DFT results

[DFT-PBEsol] MgRh₄Al₃ (space group Cmmm): formation energy per atom = -0.99 eV atom⁻¹
[MS0] ScRhGaAl₄ (space group P4/mmm): formation energy per atom = -0.67 eV atom⁻¹
[DFT (r2SCAN)] TaVTi₂Se₈ (space group P1̄) (remark: doubtful: it includes the strain energy of another functional's geometry): formation energy per atom = -1.10 eV atom⁻¹
[hybrid DFT (HSE06)] Cd₅CrNi₂O₈ (space group P4/mmm) (remark: doubtful: it includes the strain energy of another functional's geometry): formation energy per atom = -1.13 eV atom⁻¹
[DFT-PBEsol] Au2Ag3NiIn2 (space group Amm2): formation energy per atom = -0.07 eV atom⁻¹
[vdW-DF-cx] titanite-type CaSi2O5 (space group C2/c) (remark: doubtful: it includes the strain energy of another functional's geometry): formation energy per atom = -3.17 eV atom⁻¹ [measured: CaSi2O5 (P-1): formation enthalpy = -2483 kJ/mol (by high-temperature oxide melt calorimetry)]
[SCAN] Ba₂La₂ZnW₂O₁₂ (space group R3̄) (remark: doubtful: it includes the strain energy of another functional's geometry): formation energy per atom = -3.02 eV atom⁻¹
[BLYP] Ti₅Rh₄Pt (space group P4/mmm) (remark: doubtful: it includes the strain energy of another functional's geometry): formation energy per atom = -0.77 eV atom⁻¹
[DFT-PBEsol] Cr2RhCu (space group P4/mmm): formation energy per atom = 0.15 eV atom⁻¹
[r2SCAN+D3(BJ)] C₁₈H₈Se₄ (space group P2₁/c): formation energy per atom = 0.11 eV atom⁻¹
[rVV10] C₁₀H₁₂N₂O₈S₂ (space group P1̄): formation energy per atom = -0.47 eV atom⁻¹
[DFT-PBEsol] ZrCrIr₆ (space group P4/mmm): formation energy per atom = -0.44 eV atom⁻¹
[hybrid DFT (HSE06)] Ca4SiGeO8 (space group Cmmm): formation energy per atom = -2.80 eV atom⁻¹
[SevenNet-0 (machine-learned potential)] Ba₂AuS₂Br (space group R3̄m): formation energy per atom = -1.67 eV atom⁻¹
[PET-OMat-S (machine-learned potential)] ScV2B6 (space group P63/mmc): formation energy per atom = -0.77 eV atom⁻¹
[DFT-PBEsol] Pt₁₀InPb (space group Pmmm): formation energy per atom = -0.12 eV atom⁻¹
[AM05] Ag₂Au₃In (space group C2) (remark: doubtful: it includes the strain energy of another functional's geometry): formation energy per atom = -0.12 eV atom⁻¹
[DFT (r2SCAN)] Ga₄BP₄Sb (space group R3m): formation energy per atom = -0.18 eV atom⁻¹
[DFT (r2SCAN)] FePd₂Co₂Pt₄ (space group Cm): formation energy per atom = -0.16 eV atom⁻¹
[MS2] Sn₂Ge₂Pb₃ (space group R3m) (remark: doubtful: it includes the strain energy of another functional's geometry): formation energy per atom = 0.22 eV atom⁻¹
[DFT-PBEsol] PbHfSe₃ (space group Pm3̄m): formation energy per atom = -0.67 eV atom⁻¹
[PET-OMAD-S (machine-learned potential)] Sr2In2Se5 (space group Ima2): formation energy per atom = -1.14 eV atom⁻¹
[DFT-PBEsol] SrPtCl₆ (space group R3̄m) (remark: doubtful: it includes the strain energy of another functional's geometry): formation energy per atom = -1.27 eV atom⁻¹
[MS2] HfTi2Ni4Sb4 (space group Ama2) (remark: doubtful: it includes the strain energy of another functional's geometry): formation energy per atom = -0.60 eV atom⁻¹